Calculated properties

compound & symmetry & case & theory & remark & result & measured \\
\hline
W2MoReS8 & Pmm2 & -0.75% uniaxial strain along [100] & PBE+D3(BJ) & - & longest distance from Re to its first shell of neighbours 2.403 Å; mean transverse strain 0.181 % & - \\
ordered Hf$_{0.5}$Zr$_{0.5}$N & P4/mmm, no. 123 & ε_[100] = +2%, uniaxial & DFT-PBEsol & - & volume 11.7 Å³/atom & - \\
ScGaGeSiO7 & P1 & - & DFT-PBEsol & - & static dielectric constant 11.3 & - \\
YHF & F-43m & - & DFT-PBE & - & density of states within about 0.2 eV of the Fermi level 0.426 states/eV per atom; mean Fermi velocity 4.275 10⁵ m/s; shear modulus (Hill average) 35.88 GPa; Young's modulus (Hill average) 94.88 GPa; elastic constant C11 123.2 GPa; elastic constant C12 71.81 GPa & - \\
CuMg4As3 & P-6m2 & at 4 GPa & SevenNet-0 (machine-learned potential) & doubtful: it relaxed to a cell whose proportions differ from the given one's by over 8% & volume 19.5 Å³/atom & - \\
AlCo$_{2}$Ba$_{2}$ & C2, no. 5 & - & DFT-PBE & - & theoretical gap between filled and empty bands at the mesh's k-points, which can be wider than the band gap (0 if under 0.1 eV) 0.00 eV & - \\
Pd$_{3}$Co$_{3}$Fe$_{2}$ & P4mm, no. 99 & - & DFT-PBE & - & theoretical band gap 0.00 eV & - \\
rutile GeO$_{2}$ & - & ε_[001] = -3%, uniaxial & HSE06@PBE & - & theoretical smallest direct gap 3.545 eV & unstrained GeO2 (rutile, P42/mnm): band gap = 4.68 eV \\
MoCsO$_{3}$ & Pm-3m, no. 221 & lattice fixed to that of CsMoF$_{3}$ & DFT-PBE & - & theoretical band gap 0.00 eV & - \\
ScTaPd6 & P4/mmm & +3% uniaxial strain along [110] & DFT-PBEsol & doubtful & density of states within about 0.2 eV of the Fermi level 0.253 states/eV per atom & - \\
2H-WSe2 & P63/mmc & - & HSE06@PBE & - & theoretical band gap 1.26 eV & band gap = 1.16 eV (single crystal, indirect, photocurrent spectroscopy) \\
cubic NbKO$_{3}$ & - & (001) biaxial strain, ε$_{∥}$ = +2.25%, ε$_{⊥}$ = 0 & DFT-PBEsol & - & mean distance to the nearest neighbour 2.182 Å; shortest distance from K to its first shell of neighbours 2.849 Å; longest distance from K to its first shell of neighbours 2.881 Å & - \\
Cs2Au2Br5I & Fmm2, #42 & - & DFT-PBE & - & lattice constant a 11.44 Å; lattice constant b 11.87 Å; lattice constant c 11.37 Å; density 5.104 g/cm³; mean distance to the nearest neighbour 2.835 Å & - \\
ZnLaSbO & P4/nmm, no. 129 & - & SevenNet-l3i5 (machine-learned potential) & - & volume 21.8 Å³/atom & - \\
Heusler AlMn$_{2}$V & - & - & DFT (r2SCAN) & doubtful & magnetic moment 1.04 μB/atom & saturation moment per atom = 0.455 μB (L2_1) \\
ordered Zr$_{0.5}$Hf$_{0.5}$O$_{2}$ & P-4m2, no. 115 & ε_[110] = +3.6%, uniaxial & DFT-PBE & - & lattice constant a 3.655 Å; lattice constant c 5.238 Å; density 7.927 g/cm³; mean distance to the nearest neighbour 2.083 Å; shortest distance from Zr to its first shell of neighbours 2.088 Å; longest distance from Zr to its first shell of neighbours 2.088 Å & - \\
Al$_{6}$NbTa$_{2}$ & C222, no. 21 & - & DFT-PBE & - & density of states within about 0.2 eV of the Fermi level 0.721 states/eV per atom & - \\
Ni4GeSi3 & Pm & +1.5% uniaxial strain along [001] & MACE-MPA-0 (machine-learned potential) & - & volume 12.5 Å³/atom & - \\
HfMnO$_{2}$Br$_{2}$ & Cmm2, no. 35 & - & rev-vdW-DF2 & doubtful & electron effective mass 3.63 m_e & - \\
ordered Ba$_{0.5}$Sr$_{0.5}$HfO$_{3}$ & Cmmm, no. 65 & - & revPBE & doubtful: it includes the strain energy of another functional's geometry & formation energy -3.13 eV/atom & - \\
zinc blende MgSe & - & - & MACE-MPA-0+D3(BJ) (machine-learned potential) & - & bulk modulus 53 GPa & MgSe (Fm-3m): bulk modulus = 62.8 GPa (powder, energy-dispersive X-ray diffraction under pressure) \\
CoPtFe$_{6}$ & P4/mmm, no. 123 & +3% (110) biaxial strain & MACE-MPA-0 (machine-learned potential) & - & volume 12.7 Å³/atom & - \\
TaNbMo2Ir4Si4 & Pm & -2.4% biaxial strain in the (001) plane, other dimensions held & DFT-PBEsol & - & density of states within about 0.4 eV of the Fermi level 0.516 states/eV per atom; spin polarisation near the Fermi level 0.43 %; largest spin moment on one atom 0.135 μB; mean in-plane stress, positive in tension -16.73 GPa & - \\
rutile SnO2 & P42/mnm & +3.6% shear strain between [001] and [100] & DFT-PBEsol & - & theoretical band gap 0.87 eV & unstrained SnO2 (P42/mnm): band gap = 3.5 eV (approximate) \\
w-AlN & - & strained +3.6% in shear between [0001] and [1-100] & DFT-PBE & - & mean distance to the nearest neighbour 1.896 Å; shortest distance from N to its first shell of neighbours 1.894 Å; longest distance from N to its first shell of neighbours 1.914 Å & - \\
Pd3Ge2 & P-6m2 & - & DFT-PBEsol & - & density 9.559 g/cm³; mean distance to the nearest neighbour 2.544 Å; lattice constant a 4.127 Å; lattice constant c 5.471 Å; mean distance from the Pd site to its 11 nearest neighbours 2.723 Å & - \\
SnVS$_{4}$ & C2/m, no. 12 & ε_[001] = +1.6%, uniaxial & PBE+D3(BJ) & - & theoretical band gap 0.00 eV & - \\
Ta2RuNiSi2 & R-3m & - & DFT (LDA) & - & volume 15.9 Å³/atom & - \\
Al$_{4}$ScYN$_{6}$ & Cm, no. 8 & - & mBJ & - & electron effective mass 0.99 m_e & - \\
Mn$_{2}$AsPS$_{6}$ & - & two-dimensional crystal, biaxial in-plane strain ε = +3% & DFT (LDA) & - & magnetic moment 0.80 μB/atom & - \\
SrHF & F-43m, no. 216 & lattice fixed to that of BaHF & DFT (r2SCAN) & - & theoretical band gap 4.75 eV & - \\
ordered Nb$_{0.5}$Ta$_{0.5}$VSi$_{2}$ & Pmmm, no. 47 & under 4 GPa & DFT-PBEsol & - & density of states within about 0.2 eV of the Fermi level 0.586 states/eV per atom & - \\